First-principles data

HSE06@PBE run on GeZrO4 (Pmn21, No. 31) finished: calculated band gap E_g = 3.81 eV
PBE+D3(BJ) run on ordered Mg0.5Cd0.5Al0.5Ga1.5O4 (R3m, No. 160) (remark: doubtful: it includes the strain energy of another functional's geometry) finished: E_f = -2.13 eV per atom
LDA run on WZ indium phosphide finished: lattice parameter a = 4.108 Å, cell length c = 6.749 Å, ρ = 4.909 g/cm³, mean nearest-neighbour distance = 2.519 Å [experimental value: InP (P63mc): a = 4.142, c = 6.801 Å (nanostructure, X-ray diffraction); InP (cubic, F-43m): density = 4.79 g/cm³]
PBE0@PBE run on Cd3S2Se (P3m1, No. 156) finished: calculated band gap E_g = 2.40 eV
PBEsol run on Mn5CdSe (P4/mmm), +0.8% biaxial strain in the (001) plane finished: net magnetic moment μ = 0.00 μB per atom
LDA run on mercury sulfide (HgS) (P63mc, No. 186) finished: lowest Γ-point phonon frequency excluding acoustic modes (imaginary reported as negative) = 22.69 1/cm
PET-OMat-S (machine-learned potential) run on Mn3Ni5 (Im-3m, No. 229) finished: elastic tensor component C11 = 144.9 GPa, elastic tensor component C12 = 162.4 GPa, elastic tensor component C44 = 119.8 GPa
vdW-DF2 run on AgAu2 (Cmcm, No. 63), +1% biaxial strain in the (001) plane, other dimensions held finished: density of electronic states g(E) within roughly 0.2 eV on either side of the Fermi level = 0.275 states/eV per atom
HSE06@PBE run on Bi2SeTe2, 2D form, +2% uniaxial strain in its plane, at right angles to a shortest lattice vector (remark: doubtful) finished: electron affinity χ = 4.83 eV
MACE-MPA-0 (machine-learned potential) run on Pb2HfSnO6 (I4/m, No. 87) finished: volume = 14.1 Å³/atom
PBE run on ordered PbHf0.5Zr0.5O3 (P4/mmm, No. 123) (remark: doubtful) finished: effective mass of electrons = 0.27 m₀
LDA run on GeSSe, sheet finished: mean nearest-neighbour distance = 2.446 Å, vertical distance between the top and bottom atoms = 2.895 Å, lattice parameter a = 3.448 Å, average distance from the Ge site to its 6 nearest neighbors = 2.462 Å
PBEsol+U run on Pb2FeHgO4 (P4/mmm, No. 123) finished: calculated band gap E_g = 0.00 eV
PBE run on Hf2CoIr3Si4 (C222, No. 21) finished: ρ = 12.18 g/cm³, mean nearest-neighbour distance = 2.447 Å, lattice parameter a = 5.550 Å, length of lattice vector b = 9.780 Å, cell length c = 5.551 Å, average distance from the Ir site to its 4 nearest neighbors = 2.377 Å
PBEsol run on YInSc2O6 (R32, No. 155), at 8 GPa finished: lattice parameter a = 5.500 Å, cell length c = 13.35 Å, ρ = 5.550 g/cm³, mean nearest-neighbour distance = 2.044 Å, shortest Y–neighbor distance in the first coordination shell = 2.124 Å, longest center-to-vertex distance in the Y coordination polyhedron = 2.124 Å
MACE-MPA-0 (machine-learned potential) run on Ti3Co2Ni2Si5 (Pmm2, No. 25) finished: B_0 = 148 GPa
PBE run on B3N2P (Cm, No. 8), +2.4% uniaxial strain along [010] finished: effective mass of electrons = 0.50 m₀
r²SCAN run on Ta3C2Si (P63/mmc, No. 194), -0.5% biaxial strain in the (0001) plane finished: lattice parameter a = 3.144 Å, ρ = 12.92 g/cm³, mean nearest-neighbour distance = 2.277 Å, shortest C–neighbor distance in the first coordination shell = 2.194 Å, longest center-to-vertex distance in the C coordination polyhedron = 2.231 Å
PBEsol run on ordered SnZr0.5Ti0.5O3 (P4mm, No. 99) finished: volume = 13.4 Å³/atom
PBE run on PtNiCu2Al4 (Pmm2, No. 25) finished: E_f = -0.50 eV per atom
PBEsol run on SrHfSb2Te2 (P4mm), -2.25% biaxial strain in the (100) plane finished: mean in-plane stress σ_∥ (positive = tensile) = -1.823 GPa
r2SCAN+rVV10 run on MoTeSe, 2D form finished: electron affinity χ = 3.92 eV
optB88-vdW run on Sn2CGe (P-4m2, No. 115) finished: θ_D^el = 296.9 K
PBE run on cubic cadmium sulfide (F-43m, No. 216) finished: B_0 = 54 GPa [experimental value: CdS (P63mc): bulk modulus = 59 GPa]